| crystal | space group | system | functional | result | experimental value |
|---|---|---|---|---|---|
| MnCoNi4O8 | F-43m | - | PBE+U | lattice constant a 8.343 Å | - |
| MnCoGe2O6 | C2/c, no. 15 | - | PBE+U | lattice constant a 9.918 Å; lattice constant b 9.187 Å; lattice constant c 5.334 Å; β of the conventional cell 102.1 ° | - |
| TaWMo2Si8 | Cmm2, no. 35 | - | GGA-PBEsol | lattice constant a 4.549 Å; lattice constant b 7.906 Å; lattice constant c 9.088 Å; density 7.940 g/cm³; mean distance to the nearest neighbour 2.610 Å; shortest distance from Si to its first shell of neighbours 2.594 Å | - |
| cubic diamond (carbon) | - | ε_biax = +1% in the (111) plane | GGA-PBEsol | lattice constant a 3.579 Å; density 3.480 g/cm³; mean distance to the nearest neighbour 1.540 Å; shortest distance from C to its first shell of neighbours 1.540 Å; longest distance from C to its first shell of neighbours 1.553 Å; strain normal to the (111) plane -0.108 % | unstrained C (cubic, Fd-3m): a = 3.57 Å (298 K); unstrained C (diamond, Fd-3m): density 3.5152 g/cm³ (298 K, natural, average of 35 diamonds) |
| Pt3S2Se4 | Cm, no. 8 | +1% uniaxial deformation along [001] | DFT-LDA | lattice constant a 11.31 Å; lattice constant b 3.665 Å; lattice constant c 7.980 Å; density 9.699 g/cm³; mean distance to the nearest neighbour 2.438 Å; shortest distance from S to its first shell of neighbours 2.395 Å | - |
| CsO3Cl | R3m, no. 160 | ε_biax = -1.5% in the (11-20) plane | GGA-PBE | lattice constant a 6.428 Å; lattice constant c 8.750 Å; density 3.399 g/cm³; mean distance to the nearest neighbour 1.858 Å; shortest distance from Cl to its first shell of neighbours 1.510 Å; longest distance from Cl to its first shell of neighbours 1.510 Å | unstrained CsO3Cl (R3m): a = 6.424, c = 8.254 Å (298 K, diffraction); unstrained CsO3Cl (hexagonal, R3m): density 3.57 g/cm³ (298 K) |
| Cd6SeSTe4 | P3, no. 143 | -2.4% uniaxial deformation along [1-100] | r²SCAN | lattice constant a 7.681 Å; lattice constant c 7.413 Å; density 5.585 g/cm³; mean distance to the nearest neighbour 2.682 Å; shortest distance from S to its first shell of neighbours 2.551 Å; longest distance from S to its first shell of neighbours 2.595 Å | - |
| Al2CS | R3m, no. 160 | ε_biax = -2% in the (0001) plane | GGA-PBE | lattice constant a 3.386 Å; lattice constant c 18.39 Å; density 2.675 g/cm³; mean distance to the nearest neighbour 2.028 Å; shortest distance from C to its first shell of neighbours 1.910 Å; longest distance from C to its first shell of neighbours 1.990 Å | - |
| GeSi3 | R3, no. 146 | - | GGA-PBEsol | lattice constant a 6.690 Å; lattice constant c 19.15 Å; density 3.159 g/cm³; mean distance to the nearest neighbour 2.360 Å | - |
| face-centered cubic metallic lead | - | - | GGA-PBEsol | lattice constant a 4.925 Å; density 11.52 g/cm³; mean distance to the nearest neighbour 3.482 Å | a = 4.949 Å (293 K), density 11340 kg/m³ (sheet) |
| Hf3Mo2WC3N3 | P31m, no. 157 | ε_biax = -1% in the (0001) plane | GGA-PBEsol | lattice constant a 5.093 Å; lattice constant c 5.754 Å; density 12.71 g/cm³; mean distance to the nearest neighbour 2.186 Å; shortest distance from W to its first shell of neighbours 2.142 Å; longest distance from W to its first shell of neighbours 2.169 Å | - |
| indium monoselenide | - | 2D sheet | GGA-PBE | lattice constant a 4.091 Å; mean distance to the nearest neighbour 2.683 Å; height between the outermost atoms 5.375 Å; shortest distance from Se to its first shell of neighbours 2.683 Å; longest distance from Se to its first shell of neighbours 2.683 Å | - |
| TlAlH4 | I4/mcm, no. 140 | ε_biax = +4.5% in the (001) plane | GGA-PBE | lattice constant a 5.127 Å; lattice constant c 11.75 Å; density 5.061 g/cm³; mean distance to the nearest neighbour 1.932 Å; shortest distance from Al to its first shell of neighbours 1.706 Å; longest distance from Al to its first shell of neighbours 1.814 Å | - |
| chromium niobate | Cmmm, no. 65 | in the ferromagnetic phase | GGA-PBE | lattice constant a 6.514 Å; lattice constant b 6.630 Å; lattice constant c 3.056 Å; density 5.257 g/cm³; mean distance to the nearest neighbour 1.993 Å | - |
| tetragonal barium peroxide | I4/mmm, no. 139 | - | GGA-PBE | lattice constant a 3.835 Å; lattice constant c 6.919 Å; density 5.527 g/cm³; mean distance to the nearest neighbour 1.903 Å; shortest distance from Ba to its first shell of neighbours 2.710 Å; longest distance from Ba to its first shell of neighbours 2.813 Å | a = 3.802, c = 6.779 Å (diffraction), density 5.43 g/cm³ (tetragonal) |
| Sr2TiSnO6 | P4mm | - | DFT-LDA | lattice constant a 5.565 Å; lattice constant c 3.985 Å; density 5.891 g/cm³; mean distance to the nearest neighbour 2.079 Å | - |
| Gd2Au2GaP | P-6m2, no. 187 | at 4 GPa | GGA-PBEsol | lattice constant a 4.289 Å; lattice constant c 7.417 Å; density 11.37 g/cm³; mean distance to the nearest neighbour 2.677 Å; shortest distance from Ga to its first shell of neighbours 2.476 Å; longest distance from Ga to its first shell of neighbours 2.476 Å | - |
| KAg2PS4 | I-42m, no. 121 | - | GGA-PBEsol | lattice constant a 6.504 Å; lattice constant c 8.278 Å; density 3.927 g/cm³; mean distance to the nearest neighbour 2.313 Å; shortest distance from Ag to its first shell of neighbours 2.544 Å; longest distance from Ag to its first shell of neighbours 2.544 Å | a = 6.598, c = 8.155 Å (single crystal, 293 K, single-crystal X-ray diffraction) |
| K2GeAs2 | Ibam, no. 72 | - | GGA-PBEsol | lattice constant a 6.943 Å; lattice constant b 13.27 Å; lattice constant c 6.549 Å; density 3.309 g/cm³; mean distance to the nearest neighbour 2.821 Å; shortest distance from K to its first shell of neighbours 3.356 Å | a = 7.028, b = 13.292, c = 6.548 Å (diffraction, on the paper's own axes) |
| Nb2CSi | Pmmn | - | r²SCAN | lattice constant a 3.129 Å; lattice constant b 4.806 Å; lattice constant c 7.574 Å; density 6.587 g/cm³; mean distance to the nearest neighbour 2.247 Å; shortest distance from C to its first shell of neighbours 2.122 Å | - |
| Mn3Pd9B5 | P-62m, no. 189 | - | GGA-PBE | lattice constant a 9.024 Å; lattice constant c 3.048 Å | - |
| CrMoN2 | Pmm2, no. 25 | ε_biax = -0.5% in the (001) plane | GGA-PBEsol | lattice constant a 2.692 Å; lattice constant b 2.751 Å; lattice constant c 4.774 Å; density 8.265 g/cm³; mean distance to the nearest neighbour 2.070 Å; shortest distance from N to its first shell of neighbours 2.055 Å | - |
| Al4PAs2Sb | Amm2, no. 38 | - | GGA-PBE | lattice constant a 4.099 Å; lattice constant b 8.208 Å; lattice constant c 11.59 Å; density 3.496 g/cm³; mean distance to the nearest neighbour 2.463 Å | - |
| Co3PdSi4 | R3, no. 146 | - | GGA-PBEsol | lattice constant a 6.324 Å; lattice constant c 7.874 Å; density 7.225 g/cm³; mean distance to the nearest neighbour 2.331 Å; shortest distance from Co to its first shell of neighbours 2.319 Å; longest distance from Co to its first shell of neighbours 2.789 Å | - |